Simulation summary

Task: estimate the r2SCAN, of the electrons alone, at long wavelengths result for thorium brannerite (ThTi2O6).
Answer: refractive index 2.248 and birefringence 0.105

Q: What does r2SCAN, of the electrons alone, at long wavelengths give for NaIOF4 in I4?
A: The refractive index is 1.356 and the birefringence is 0.062.

Task: estimate the PBEsol, of the electrons alone, at long wavelengths result for ScNiAs in F-43m.
Answer: refractive index 4.167 and birefringence 0.000

Task: estimate the r2SCAN, of the electrons alone, at long wavelengths result for CdC2O4 in P21/c.
Answer: refractive index 1.721 and birefringence 0.254

Q: What does r2SCAN, of the electrons alone, at long wavelengths give for TlCuZrS3 (thallium copper zirconium sulfide) in Cmcm?
A: The refractive index is 3.060 and the birefringence is 0.469.

Q: What does r2SCAN, of the electrons alone give for K2AuAs (potassium gold arsenide) in Cmcm?
A: The refractive index is 2.528.

Task: estimate the r2SCAN, of the electrons alone, at long wavelengths result for RaC4O4 in I41/a.
Answer: refractive index 1.776 and birefringence 0.350

Task: estimate the r2SCAN, of the electrons alone, at long wavelengths result for reedmergnerite (NaSi3BO8).
Answer: refractive index 1.567 and birefringence 0.014
When it is measured, the refractive index is 1.565 (at 589 nm, middle principal value, immersion in white light).

Task: estimate the PBEsol, of the electrons alone, at long wavelengths result for Sr2ScVO6 (strontium scandium vanadium oxide) in C2/m.
Answer: refractive index 2.546 and birefringence 0.001

Task: estimate the r2SCAN, of the electrons alone, at long wavelengths result for A-type yttrium(III) oxide in P-3m1.
Answer: refractive index 2.028 and birefringence 0.050
Measurements on Y2O3 (Ia-3) find a refractive index of 1.92 (at 589 nm).

Q: What does r2SCAN, of the electrons alone, at long wavelengths give for KNa3Mg4(BO3)4 in R3?
A: The refractive index is 1.535 and the birefringence is 0.000.

Q: What does r2SCAN, of the electrons alone, at long wavelengths give for SrPbS2 (strontium lead sulfide) in P4/mmm?
A: The refractive index is 2.940 and the birefringence is 0.026.

Q: What does r2SCAN, of the electrons alone, at long wavelengths give for Lu4Nb2O11 in R32?
A: The refractive index is 1.976 and the birefringence is 0.044.

Q: What does r2SCAN, of the electrons alone, at long wavelengths give for lithium tetrahydridoberyllate (Li2BeH4) in Pc?
A: The refractive index is 1.705 and the birefringence is 0.059.

Q: What does r2SCAN, of the electrons alone, at long wavelengths give for PrYCl6 (praseodymium yttrium chloride) in P-6?
A: The refractive index is 1.896 and the birefringence is 0.081.

Task: estimate the r2SCAN, of the electrons alone, at long wavelengths result for lithium pertechnetate (LiTcO4) in Fd-3m.
Answer: refractive index 1.696 and birefringence 0.000

Task: estimate the r2SCAN, of the electrons alone, at long wavelengths result for silver tantalate (AgTaO3) in Cc.
Answer: refractive index 2.294 and birefringence 0.237

Task: estimate the r2SCAN, of the electrons alone, at long wavelengths result for K2NiP2 (potassium nickel phosphide) in Cmcm.
Answer: refractive index 2.696 and birefringence 0.914

Task: estimate the r2SCAN, of the electrons alone, at long wavelengths result for Sc3Ga3Al2O12 (scandium gallium aluminum oxide) in Ia-3d.
Answer: refractive index 1.994 and birefringence 0.000

Q: What does r2SCAN, of the electrons alone, at long wavelengths give for thallous formate (TlHCO2) in C2/c?
A: The refractive index is 1.761 and the birefringence is 0.196.

Q: What does r2SCAN, of the electrons alone, at long wavelengths give for Sr2LaNbO6 (strontium lanthanum niobium oxide) in P21?
A: The refractive index is 2.038 and the birefringence is 0.059.

Task: estimate the r2SCAN, of the electrons alone, at long wavelengths result for BiPa2SbO8 in I-4m2.
Answer: refractive index 2.620 and birefringence 0.061

Task: estimate the r2SCAN, of the electrons alone, at long wavelengths result for NaBaAlH6 in F-43m.
Answer: refractive index 1.906 and birefringence 0.000

Task: estimate the r2SCAN, of the electrons alone, at long wavelengths result for BaSbAsO6 in P312.
Answer: refractive index 1.815 and birefringence 0.128